Simulation summary

Q: What does r²SCAN+D3(BJ)-ATM give for Mg4Cu2Zn (R-3m)?
A: The density of states within about 0.2 eV of the Fermi energy is 0.277 states/eV per atom.

Task: estimate the OFR2 result for Fe2 Sn1 U2 (P4/mbm, #127) (remark: doubtful: the average over energy may be far from the value at the Fermi level itself, and can even change the other way).
Answer: density of states within about 0.4 eV of the Fermi energy 1.360 states/eV per atom

Q: What does HSE give for In substituting for Si in BaUSi2O8 (Cmcm) (1 in 4)?
A: The calculated maximum bandgap in the neighbourhood of the Fermi energy is 2.756 eV, the calculated electronic gap between occupied and empty levels is 0.767 eV, the net spin magnetic moment per cell is 1 μB and the largest local magnetic moment (spin contribution) is 0.347 μB.

Task: estimate the HSE result for the (100) surface of La2OSe2 (Cmc21) (8.3 Å film).
Answer: calculated direct band gap 2.717 eV

Q: What does r²SCAN give for the (11-20) surface of Ag2 Al1 Cu4 (R3m, #160) (film thickness 5.5 Å) (remark: doubtful)?
A: The density of states within about 0.2 eV of the Fermi energy is 0.367 states/eV per atom.

Task: estimate the AM05 result for a Sn substitutional on Sb (site 1 of 3) in Ca2 Pd3 Sb4 Ti1 (C222, #21) (1 out of 12).
Answer: density of states within about 0.4 eV of the Fermi energy 0.481 states/eV per atom, near-E_F spin polarization 1.76 % and largest local magnetic moment (spin contribution) 0.060 μB

Q: What does DD-RSH-CAM give for an As substitutional on O in Co1 Li6 O4 (P42/nmc, #137) (1 out of 16)?
A: The calculated electronic gap between occupied and empty levels is 2.437 eV, the net spin magnetic moment per cell is 13 μB and the largest local magnetic moment (spin contribution) is 2.732 μB.

Task: estimate the r²SCAN+D3(BJ) result for Cs1 Te2 Ti1 (C2/c, #15).
Answer: largest local magnetic moment (spin contribution) 0.963 μB

Task: estimate the HLE17 result for the (010) surface of As2 Ca1 (P21/m, #11) (film thickness 5.7 Å).
Answer: electron affinity 4.56 eV

Q: What does vdW-DF3-opt2 give for the (10-10) surface of Ge2 Hf3 Si1 Ti3 (P-62m, #189) (film thickness 6.0 Å)?
A: The density of states within about 0.2 eV of the Fermi energy is 1.383 states/eV per atom.

Q: What does HSE give for a Mo substitutional on Mn in Au7 Mn1 (C2/m, #12) (1 out of 4) (remark: doubtful: it includes the strain energy of another functional's geometry)?
A: The ΔE_sub is 2.52 eV.

Task: estimate the r²SCAN result for an In substitutional on Pb in H6 K2 O6 Pb1 (R-3, #148) (1 out of 4).
Answer: a-axis length 6.631 Å, lattice parameter c 12.79 Å, average of the 6 shortest interatomic distances from the doping site 2.154 Å and change in average atomic volume -0.740 %

Task: estimate the r²SCAN result for a neutral Te monovacancy (site 2 of 2) in Bi1 Cu2 La1 O2 Te2 (P4mm, #99) (32-atom simulation cell).
Answer: average outward movement of the atoms coordinating the defect site -0.419 Å and max. displacement of host atoms 0.419 Å

Task: estimate the HISS result for Hf6 N1 O1 (R-3, #148).
Answer: calculated bandgap 0.00 eV

Q: What does rev-vdW-DF2 give for Ca3Sn5GeP6 (Cm)?
A: The density of states within about 0.4 eV of the Fermi energy is 0.124 states/eV per atom and the energy of mixing ΔE_mix (reference states: CaGe2P2 and CaSn2P2, both in space group R-3m) is 4.215 meV atom⁻¹.

Task: estimate the LDA result for clinopyroxene NaFeGe2O6 (remark: not the ground state).
Answer: largest local magnetic moment (spin contribution) 4.143 μB
In the lab, it shows an ordered moment of 3.857 μB (for Fe, 1.5 K, neutron powder diffraction).

Q: What does HSE give for Ga1 Mg6 Zn1 (C2/m, #12)?
A: The density of states within about 0.4 eV of the Fermi energy is 0.333 states/eV per atom.

Task: estimate the GGA-PBEsol result for the (110) surface of Ga1 Mn2 W1 (P4/mmm, #123) (film thickness 8.4 Å).
Answer: electron work function 4.83 eV

Task: estimate the r²SCAN+SOC result for the (11-20) surface of C1 N2 Nb1 Ta2 (P3m1, #156) (film thickness 8.9 Å).
Answer: electron work function 4.46 eV

Task: estimate the HSE12 result for Co7 Ir1 Ti8 (I4/mmm, #139).
Answer: calculated bandgap 0.00 eV

Task: estimate the GGA-PBEsol result for the (010) surface of InGaS2 (P21/m) (9.2 Å film).
Answer: E_vac − E_VBM 4.90 eV

Task: estimate the MS0 result for Ag2 Be1 S4 Sn1 (I-4, #82) (remark: doubtful: it includes the strain energy of another functional's geometry).
Answer: formation energy per atom -0.47 eV atom⁻¹

Task: estimate the optB88-vdW result for a Pb substitutional on Al in Al2 Co1 (P4/mmm, #123) (1 out of 16) (remark: doubtful: it includes the strain energy of another functional's geometry).
Answer: ΔE_sub 2.23 eV

Q: What does mBEEF give for the (100) surface of F3 Li2 Rb1 (Immm, #71) (film thickness 9.6 Å) (remark: doubtful: it includes the strain energy of another functional's geometry)?
A: The E_surf is 0.45 J/m².

Task: estimate the GGA-PBEsol result for Y3RhAg2Ga3 (P-62m).
Answer: density of states within about 0.4 eV of the Fermi energy 0.778 states/eV per atom, Voigt–Reuss–Hill shear modulus 27.03 GPa, Young's modulus (Voigt–Reuss–Hill average) 73.80 GPa, single-crystal elastic constant C11 122.2 GPa, single-crystal elastic constant C12 64.57 GPa and single-crystal elastic constant C13 84.80 GPa

Q: What does HSE12s give for Ir1 Nb4 Pd3 Si4 (Pm, #6)?
A: The density of states within about 0.4 eV of the Fermi energy is 0.398 states/eV per atom.

Task: estimate the GGA-PBEsol result for a neutral Ti-on-Ag antisite in Ag1 N1 Ti2 Zr1 (P4/mmm, #123) (30-atom simulation cell).
Answer: density of states within about 0.4 eV of the Fermi energy 0.843 states/eV per atom

Task: estimate the MACE-MPA-0+D3(BJ) (machine-learned potential) result for a neutral Ba monovacancy in Ba1 H4 O4 P2 (P2/c, #13) (pure-element reservoirs, 44-atom supercell).
Answer: formation enthalpy 7.84 eV

Task: estimate the LDA result for the (0001) surface of D024 TiNi3 (film thickness 6.2 Å) (remark: doubtful: it includes the strain energy of another functional's geometry).
Answer: E_surf 2.72 J/m²

Q: What does HSE give for the (110) surface of Ni1 O4 Te1 (Imma, #74) (film thickness 8.5 Å) (remark: not the ground state)?
A: The E_surf is 1.19 J/m².

Task: estimate the r²SCAN result for a neutral Sn monovacancy (site 1 of 3) in Cu3 Sn4 Sr2 Zn1 (P-4m2, #115) (30-atom simulation cell).
Answer: average outward movement of the atoms coordinating the defect site 0.056 Å and max. displacement of host atoms 0.116 Å

Q: What does r²SCAN give for a Mg substitutional on In (site 4 of 5) in Ga1 In5 P2 Sb4 (Pmm2, #25) (1 out of 10)?
A: The calculated electronic gap between occupied and empty levels is 0.000 eV.